First-principles data

Task: estimate the PBEsol result for NiAs-type SnAu.
Answer: volume per atom 22.6 Å³/atom
Experiment gives SnAu (P63/mmc) a volume of 22.35 Å³/atom (diffraction).

Task: estimate the LDA result for Na3WO4Cl (P4/nmm).
Answer: volume per atom 15.5 Å³/atom
As measured, it has a volume of 16.83 Å³/atom (293 K, diffraction).

Q: What does r2SCAN, at 300 K with vibrations give for pyrite-type NiS2 (Pa-3)?
A: The volume per atom is 15.6 Å³/atom.
Measurements on it find a volume of 15.24 Å³/atom (135 K, diffraction).

Q: What does revPBE+D3 give for CeB4 (P4/mbm)?
A: The volume per atom is 10.1 Å³/atom.
Experiment gives it a volume of 10.62 Å³/atom (diffraction).

Q: What does revPBE give for AgAlTe2 (I-42d)?
A: The volume per atom is 32.3 Å³/atom.
In the lab, AgAlTe2 (I-42d) shows a volume of 29.31 Å³/atom (diffraction).

Task: estimate the rev-vdW-DF2 result for Heusler SnZrPd₂.
Answer: volume per atom 17.9 Å³/atom

Q: What does optB86b-vdW give for full-Heusler TiRu₂Ge?
A: The volume per atom is 13.8 Å³/atom.

Q: What does AM05 give for orthorhombic CuMg₂ (Fddd, No. 70)?
A: The volume per atom is 17.7 Å³/atom.
Experimentally, CuMg2 (Fddd) has a volume of 18.22 Å³/atom (diffraction).

Q: What does BEEF-vdW give for Tl2CdSnSe4 (I-42m)?
A: The volume per atom is 30.8 Å³/atom.

Task: estimate the PBEsol, at 300 K with vibrations, on the crystal relaxed again in that result for calcite-type CdCO₃.
Answer: volume per atom 11.6 Å³/atom
Experimentally, it has a volume of 11.39 Å³/atom (diffraction).

Task: estimate the AM05 result for T1-Mo₅Si₃.
Answer: volume per atom 14.0 Å³/atom
In the lab, it shows a volume of 14.17 Å³/atom (diffraction).

Q: What does r2SCAN give for LaNiO2 (P4/mmm)?
A: The volume per atom is 13.1 Å³/atom.